DFT results

## LiMg₂Pt (#225), biaxially strained by +1% in the (111) plane
GGA-PBE results
density of states N(E) averaged over approximately EF ± 0.2 eV: 0.369 states/eV per atom
Fermi velocity averaged over the Fermi surface: 8.156 10⁵ m/s
ΔE vs. the undeformed cell: 1.623 meV atom⁻¹
average in-plane normal stress (+ tensile, − compressive): 1.604 GPa

## YPtSb (yttrium platinum antimonide) (#216), biaxially strained by -2% in the (001) plane
PET-OMat-S (machine-learned potential) results
lowest q = 0 optical phonon frequency ν_opt (minus sign if imaginary): 126.2 cm⁻¹

## Rb₂MnSe₂ (#72), biaxially strained by +1.2% in the (100) plane
GGA-PBE results
maximum spin magnetic moment on a single atom: 4.186 μ_B
ΔE vs. the undeformed cell: 0.979 meV atom⁻¹
average in-plane normal stress (+ tensile, − compressive): 0.356 GPa

## In₆AlN₇ (#12)
r2SCAN+rVV10 results
effective mass of electrons: 0.12 m0

## Ga₂AlB₃N₆ (#38), 6 GPa
HSE06@PBE results
theoretical band gap: 3.53 eV

## HfZrSe4 (P-4m2)
optB86b-vdW results
theoretical smallest direct gap: 0.340 eV

## CaFeCoP₂ (#119)
PET-OMat-S (machine-learned potential) results
elastic constant C44: 81.24 GPa

## Cs₂Mn₃CoF₁₂ (#166)
PBE+U results
V/N: 17.0 Å3/atom

## KLaTi₂O₆ (#123), uniaxial strain ε = +3% along [100]
LDA results
V/N: 11.7 Å3/atom

## AgCuSn (I4/mmm), +1% uniaxial strain along [110]
r²SCAN results
cell parameter a: 4.199 Å
c-axis length: 12.58 Å
crystal density: 8.687 g cm⁻³
mean nearest-neighbour distance: 2.711 Å
d_min(Ag–first shell): 2.692 Å
maximum first-shell bond length around silver: 2.989 Å

## In2GaAlS6 (R3)
GGA-PBE results
effective mass of electrons: 0.09 m0

## zinc-blende ZnTe
GGA-PBE results
theoretical band gap: 1.23 eV
lab value: band gap = 2.25 eV (sphalerite, at Γ)

## ordered Hf₀.₇₅Zr₀.₂₅O₂ (#121), uniaxial strain ε = +3% along [001]
GGA-PBEsol results
V/N: 11.2 Å3/atom

## InAl₂ (#71)
GGA-PBE results
remark: doubtful: the k-mesh, or the interpolation on it, may be too coarse
density of states N(E) averaged over approximately EF ± 0.2 eV: 0.456 states/eV per atom
Fermi velocity averaged over the Fermi surface: 12.78 10⁵ m/s

## HfSi₂O₆ (#5), lattice parameters set to GeSi₂O₆ values
HSE results
theoretical band gap: 6.96 eV

## ordered In₀.₅Ga₀.₅As (#8), biaxially strained by -3% in the (001) plane
PET-MAD-S 1.6 (machine-learned potential) results
V/N: 24.5 Å3/atom

## CaLa2S4 (I-42d), -1% biaxial strain in the (001) plane
GGA-PBEsol results
directional harmonic mean hole mass ⟨1/mh*⟩⁻¹: 0.792 m0
ΔE vs. the undeformed cell: 2.204 meV atom⁻¹
average in-plane normal stress (+ tensile, − compressive): -1.601 GPa

## HgZnSSe (#25)
MACE-MPA-0 (machine-learned potential) results
ΔEf: -0.45 eV per atom

## AuIn (P3m1), -3% biaxial strain in the (0001) plane, other dimensions held
PW91 results
density of states N(E) averaged over approximately EF ± 0.4 eV: 0.329 states/eV per atom

## tetragonal LiH₂N, 6 GPa
GGA-PBEsol results
remark: without LO-TO splitting
ω_max(Γ): 3394 cm⁻¹
lab value: LiH2N (tetragonal lithium amide, I-4) at ambient pressure: highest zone-centre phonon = 3324 cm⁻¹ (powder, Raman microscopy)

## RuTiSi₄ (#166)
MACE-MPA-0 (machine-learned potential) results
remark: without LO-TO splitting
ω_max(Γ): 355 cm⁻¹

## MgZn₂O₃ (#164), 6 GPa
r²SCAN results
average high-frequency dielectric constant: 4.068

## Hf₄Ta₂CN₅ (#164)
PET-OMAD-S (machine-learned potential) results
ΔEf: -1.54 eV per atom

## WTeO₆ (#99)
PET-OMat-S (machine-learned potential) results
remark: doubtful
lowest q = 0 optical phonon frequency ν_opt (minus sign if imaginary): 65.75 cm⁻¹